Computed values

tetragonal K2TlInCl8 in I-4, No. 82 was studied in r2SCAN+rVV10 (remark: doubtful), where its hole mass (harmonic mean over directions) equals 2.548 m_e.
cubic Al4P3N in P-43m, No. 215 was studied in WC, where its Vickers hardness (empirical estimate) equals 8.308 GPa, its longitudinal speed of sound in a polycrystal equals 8.315 km/s, its transverse speed of sound in a polycrystal equals 4.633 km/s and its elastic Debye temperature equals 592.7 K.
cubic CuCoZnGa in F-43m, No. 216 was studied in MS-PBEl, where its volume equals 12.5 Å³ per atom.
Within HSE06 hybrid DFT, BaPbHfZrO6 in Cm is found to have a calculated band gap of 4.78 eV.
Within AM05, LaAu2AgAl2 in P-3m1 (remark: doubtful: it includes the strain energy of another functional's geometry) is found to have a formation energy of -0.57 eV per atom.
Measurements on BaTiO3 (tetragonal, P4mm) find a smallest direct gap of 3.13 eV (single crystal, 298 K, from k^2 extrapolation, optical absorption edge). Within HSE06 hybrid DFT, orthorhombic BTO (BaTiO3) in Amm2, No. 38 is found to have a calculated smallest direct gap of 4.167 eV.
Within DFT (PBEsol), trigonal TlInRuH6 in P312, No. 149 is found to have a formation energy of 0.01 eV per atom.
Measurements on unstrained MnFe2Si (Fm-3m) find a saturation moment per atom of 0.55 μB (polycrystal, 3 K, vibrating sample magnetometry). Within DFT-LDA, L21 MnFe2Si (+1.6% biaxial strain in the (110) plane, other dimensions held) is found to have a magnetic moment of 0.75 μB per atom.
triclinic ordered Mg0.5Cd0.5Se0.25S0.75 in P1, No. 1 was studied in DFT (PBEsol), where its static dielectric constant equals 10.1.
Within OFR2, rhombohedral SrIrGe2 in R-3m, No. 166 is found to have a volume of 20.8 Å³ per atom.
NaLiNb2S4 in P-3m1 was studied in r2SCAN meta-GGA, where its calculated band gap equals 0.79 eV.
Within DFT (PBEsol), rhombohedral ZnAl2SnO6 in R3, No. 146 is found to have a bulk modulus of 198 GPa.